Computed values

Task: estimate the r2SCAN+D3(BJ) result for Lu2Si2O7 in C2/m.
Answer: atomic volume 12.4 Å³/atom
In the lab, Lu2Si2O7 (C2/m) shows a volume of 12.51 Å³/atom (293 K, diffraction).

Task: estimate the PBEsol result for YAg2Zn2 in I4/mmm (-1.2% biaxial strain in the (110) plane).
Answer: softest optical mode frequency at q = 0 (negative if unstable) 100.9 1/cm